First-principles data

Compound & Space group & System & Method & Result & lab value \\
\hline
Zn$_{2}$MnAs$_{2}$O$_{9}$ & #108 & - & PBE+U & cell length a 9.309 Å; unit-cell parameter c 9.629 Å & - \\
MnOF & Pnma & -0.5% biaxial strain in the (100) plane & rev-vdW-DF2 & cell length a 11.38 Å; b lattice parameter 3.700 Å; unit-cell parameter c 3.221 Å; calculated density 4.404 g cm⁻³; average nearest-neighbor distance 1.898 Å; smallest first-neighbour distance of manganese 1.892 Å & - \\
CoRhF$_{5}$ & #15 & - & PBE+U & cell length a 8.450 Å; b lattice parameter 6.432 Å; unit-cell parameter c 7.455 Å; β (conventional cell) 114.2 deg & - \\
Sc$_{2}$Ge$_{2}$Te$_{5}$ & #164 & 4 GPa & rev-vdW-DF2 & cell length a 4.061 Å; unit-cell parameter c 16.53 Å; calculated density 6.142 g cm⁻³; average nearest-neighbor distance 2.861 Å; smallest first-neighbour distance of scandium 2.805 Å; largest Sc–ligand distance in the first coordination shell 2.992 Å & - \\
Hf2SnGeO8 & Immm & at 2.5 GPa & DFT-PBEsol & cell length a 6.233 Å; b lattice parameter 6.638 Å; unit-cell parameter c 6.684 Å; calculated density 8.122 g cm⁻³; average nearest-neighbor distance 1.966 Å; smallest first-neighbour distance of tin 2.005 Å & - \\
ScPb$_{2}$TaO$_{6}$ & #38 & - & DFT-r2SCAN & cell length a 8.122 Å; b lattice parameter 5.807 Å; unit-cell parameter c 5.887 Å; calculated density 8.807 g cm⁻³; average nearest-neighbor distance 2.044 Å & - \\
KLi$_{2}$BN$_{2}$ & #139 & (110) in-plane biaxial strain of +1% & DFT (LDA) & cell length a 3.840 Å; unit-cell parameter c 9.083 Å; calculated density 2.276 g cm⁻³; average nearest-neighbor distance 1.830 Å; smallest first-neighbour distance of nitrogen 1.338 Å; largest N–ligand distance in the first coordination shell 1.338 Å & - \\
ZnO (zinc oxide) & #131 & - & DFT-PBE & cell length a 3.025 Å; unit-cell parameter c 5.411 Å; calculated density 5.457 g cm⁻³; average nearest-neighbor distance 2.029 Å; minimum Zn–neighbor distance d$_{min}$ 2.029 Å & ZnO (phase not stated): density 5.68 g/cm³ (single crystal, hexagonal, class 6mm) \\
MgSc$_{2}$O$_{4}$ & #139 & - & DFT-PBEsol & cell length a 3.730 Å; unit-cell parameter c 10.81 Å; calculated density 3.935 g cm⁻³; average nearest-neighbor distance 1.883 Å & - \\
LaBN$_{2}$ & #2 & (010) in-plane biaxial strain of +3% & DFT-PBEsol & cell length a 6.748 Å; b lattice parameter 6.805 Å; unit-cell parameter c 7.988 Å; calculated density 5.759 g cm⁻³; average nearest-neighbor distance 1.716 Å; smallest first-neighbour distance of lanthanum 2.408 Å & LaBN2 (P-1): a = 6.613, b = 6.87, c = 7.798 Å (diffraction, on the paper's own axes) \\
Ag$_{2}$HgIn$_{2}$S$_{5}$ & #156 & - & PBE+D3(BJ) & cell length a 4.086 Å; unit-cell parameter c 35.67 Å; calculated density 5.192 g cm⁻³; average nearest-neighbor distance 2.466 Å & - \\
Cd4Se2STe & Pmm2 & - & DFT-r2SCAN & cell length a 4.372 Å; b lattice parameter 8.760 Å; unit-cell parameter c 6.145 Å; calculated density 5.413 g cm⁻³; average nearest-neighbor distance 2.628 Å; smallest first-neighbour distance of selenium 2.659 Å & - \\
B$_{2}$CS & #160 & (11-20) in-plane biaxial strain of -1.2% & DFT-PBEsol & cell length a 2.867 Å; unit-cell parameter c 14.63 Å; calculated density 3.117 g cm⁻³; average nearest-neighbor distance 1.673 Å; smallest first-neighbour distance of carbon 1.567 Å; largest C–ligand distance in the first coordination shell 1.699 Å & - \\
orthorhombic distrontium silicide & - & (010) in-plane biaxial strain of -0.75% & DFT-PBE & cell length a 8.069 Å; b lattice parameter 5.179 Å; unit-cell parameter c 9.538 Å; calculated density 3.388 g cm⁻³; average nearest-neighbor distance 3.190 Å; smallest first-neighbour distance of silicon 3.166 Å & Sr2Si (Pnma): a = 8.11, b = 5.15, c = 9.54 Å (diffraction, on the paper's own axes) \\
In$_{3}$PAs$_{2}$ & #156 & - & DFT-PBE & cell length a 4.323 Å; unit-cell parameter c 10.59 Å; calculated density 5.087 g cm⁻³; average nearest-neighbor distance 2.630 Å & - \\
LaAgO$_{2}$ & #166 & -2% axial strain in the [0001] direction & DFT-PBEsol & cell length a 3.822 Å; unit-cell parameter c 17.82 Å; calculated density 6.161 g cm⁻³; average nearest-neighbor distance 2.101 Å; smallest first-neighbour distance of lanthanum 2.412 Å; largest La–ligand distance in the first coordination shell 2.412 Å & - \\
ScFeO$_{3}$ & #9 & - & PBE+U & cell length a 10.09 Å; b lattice parameter 5.826 Å; unit-cell parameter c 11.66 Å; β (conventional cell) 90.10 deg & - \\
SrVBi$_{2}$ & #139 & (001) in-plane biaxial strain of -1% & DFT-PBEsol & cell length a 4.500 Å; unit-cell parameter c 22.67 Å; calculated density 8.050 g cm⁻³; average nearest-neighbor distance 3.062 Å; smallest first-neighbour distance of bismuth 2.807 Å; largest Bi–ligand distance in the first coordination shell 3.480 Å & - \\
ordered CdSe$_{0.5}$Te$_{0.5}$ & #166 & +1.2% axial strain in the [0001] direction & DFT-PBEsol & cell length a 4.076 Å; unit-cell parameter c 20.68 Å; calculated density 7.222 g cm⁻³; average nearest-neighbor distance 2.882 Å; smallest first-neighbour distance of cadmium 2.846 Å; largest Cd–ligand distance in the first coordination shell 2.991 Å & - \\
Y$_{4}$BiAsO$_{4}$ & #12 & -3% axial strain in the [010] direction & DFT-PBEsol & cell length a 13.55 Å; b lattice parameter 3.695 Å; unit-cell parameter c 7.672 Å; calculated density 6.321 g cm⁻³; average nearest-neighbor distance 2.424 Å; smallest first-neighbour distance of arsenic 3.350 Å & - \\
La$_{2}$ScAlO$_{6}$ & #123 & 3 GPa & DFT-PBEsol & cell length a 3.908 Å; unit-cell parameter c 7.686 Å; calculated density 6.306 g cm⁻³; average nearest-neighbor distance 2.058 Å; mean bond length between the Sc site and its 6 nearest neighbours 1.982 Å & - \\
ordered AgAlSe$_{0.5}$S$_{1.5}$ & #5 & - & DFT-PBEsol & cell length a 11.97 Å; b lattice parameter 5.657 Å; unit-cell parameter c 5.736 Å; calculated density 4.304 g cm⁻³; average nearest-neighbor distance 2.339 Å; β (conventional cell) 117.9 deg & - \\
NaSbSeTe & P3m1 & - & DFT-PBEsol & cell length a 5.002 Å; unit-cell parameter c 6.179 Å; calculated density 4.357 g cm⁻³; average nearest-neighbor distance 2.815 Å & - \\
HfZrTiN3 & P3m1 & - & DFT-PBEsol & cell length a 3.136 Å; unit-cell parameter c 7.639 Å; calculated density 9.177 g cm⁻³; average nearest-neighbor distance 2.191 Å & - \\